Calculated properties

Crystal	Symmetry	Method	Average volume per atom [Å³ per atom]	lab value
orthorhombic Ag$_2$Te	P2$_1$2$_1$2$_1$, no. 19	PBEsol	22.1	Ag2Te (P21/c): volume 22.61 Å³/atom (diffraction)
cubic In$_2$Mg$_6$N	Fm-3m, no. 225	PBEsol	19.1	-